crystal & space group & system & method & V/N [Å³ per atom] & expt. \\
\hline
sodium scandium tetrafluoride & #174 & (11-20)-plane biaxial strain: -1% & PBEsol & 10 & unstrained NaScF4 (P31): volume 12.50 Å³/atom (293 K, diffraction) \\
GaAlSe3 & #31 & - & PBE+D3(BJ) & 26 & - \\